formula; symmetry; case; experiment; method; volume [Å3/atom]
CaAgGe; Pnma, #62; -; -; r2SCAN meta-GGA; 22
CaHg3Cd3O6(OH)Cl; P-3m1; -; -; HSE06+D3; 16
Zr8Zn24H; P4/mmm, #123; -; -; r2SCAN meta-GGA; 16
Lu2TeS2; R-3m; -; -; rev-vdW-DF2; 27
Al2Ge9; Pmma, #51; -; -; r2SCAN meta-GGA; 22
CaSnTe2; P-3m1; -; -; HSE06+D3; 31
K2SrB3CN2; C2, #5; -; -; r2SCAN+rVV10; 25
Na2TaAs2; Ibam, #72; -; -; DFT (PBEsol); 25
LuAu3O6; C2/m, #12; -; -; r2SCAN meta-GGA; 14
Ti3Ge7TcSiF32; Cm; -; -; r2SCAN+rVV10; 14
Mo2GeSi3; P4mm, #99; -; -; r2SCAN meta-GGA; 14
RbGaC9Te2; Fmmm, #69; -; -; r2SCAN meta-GGA; 19
Y5Si3H; P63/mcm, #193; -; -; r2SCAN meta-GGA; 22
hafnium silicon telluride; P4/nmm, #129; -; volume 21.84 Å³/atom (diffraction); r2SCAN meta-GGA; 23
LaAl2N3; Cmc21, #36; -; -; DFT (PBEsol); 13
GdSb18As5S36; P1, #1; -; -; r2SCAN+rVV10; 24
Al3SbTe3; P-3m1; -; -; r2SCAN+rVV10; 33
LiAg3Ta4O12; R3c; -; -; r2SCAN meta-GGA; 12
AlNb7V7AsO32; P1, #1; -; -; r2SCAN+U; 11
Mg3Ni7B2C; Cm, #8; without spin polarization; -; r2SCAN meta-GGA; 11
SrCrF4; I4/mcm, #140; -; volume 14.64 Å³/atom (diffraction); r2SCAN+rVV10; 14
Si25C23; P3m1, #156; -; -; r2SCAN meta-GGA; 11
AuSi7(P2O7)8; P-1, #2; -; -; r2SCAN meta-GGA; 12
NaSc7Ta4WC9F6; P1, #1; -; -; r2SCAN meta-GGA; 13